First-principles data

Crystal; Symmetry; Case; Functional; Remark; Result; expt.
GaAl2P3 (11-20); P3m1, trigonal; 9.7 Å thick; WC; doubtful: it includes the strain energy of another functional's geometry; surface energy 0.96 J/m²; -
SnGeSi4O12; C2, monoclinic; -; DFT (r2SCAN); -; "density 3.394 g/cm³; mean distance to the nearest neighbour 1.642 Å; lattice constant a 14.20 Å; lattice constant b 4.864 Å; lattice constant c 8.989 Å; β of the conventional cell 128.6 °"; -
Sr2ZrTiO6; P4/mmm, tetragonal; -; DFT (LDA); -; energy of formation -3.59 eV per atom; -
PdNiSi2; P21/m, monoclinic; Sb(Si) (6-fold site), 1 out of 16; DFT-PBE; -; density of states within about 0.4 eV of the Fermi level 0.341 states/eV per atom; -
V2CoNiSi2; P-4m2, tetragonal; -; DFT (r2SCAN); doubtful; "density of states within about 0.4 eV of the Fermi level 0.529 states/eV per atom; spin polarisation near the Fermi level 78.14 %"; -
α-PbO2-type tin dioxide; -; -; hybrid DFT (HSE06); -; calculated band gap 2.67 eV; SnO2 (Pbcn): band gap 3.74 eV (film, optical transmission)
ordered Hf0.75Ti0.25O2; I-42m, tetragonal; V(O)^0 (3-fold site), 24-atom supercell, referenced to the pure elements; DFT (LDA); -; defect formation energy 6.57 eV; -
LiNbO2 (lithium niobite); P63/mmc, hexagonal; V(O)^0, 32-atom supercell; DFT-PBEsol; -; "calculated widest gap near the Fermi level 1.149 eV; calculated gap between filled and empty levels 1.149 eV"; -
TiMoAl6; C2/m; (010) surface, 3.8 Å film; r2SCAN+D3(BJ)-ATM; -; density of states within about 0.2 eV of the Fermi level 0.974 states/eV per atom; -
In4AlAs2Sb3; Cm, monoclinic; V(In)^0 (site 3 of 4), 30-atom supercell; DFT-PBEsol; doubtful: the moment doesn't fit the electron count, so bands are partly filled on this k-mesh; "net spin moment of the cell 0.552 μB; largest spin moment on one atom 0.060 μB"; -
HfZrN2; P4/mmm; V substituting for Hf, 1 in 8; DFT-PBEsol; -; density of states within about 0.4 eV of the Fermi level 0.317 states/eV per atom; -
ordered Sn0.5Ge0.5S2; P2/m, monoclinic; sheet, 3 monolayers; r2SCAN+rVV10; -; ionization potential 6.75 eV; -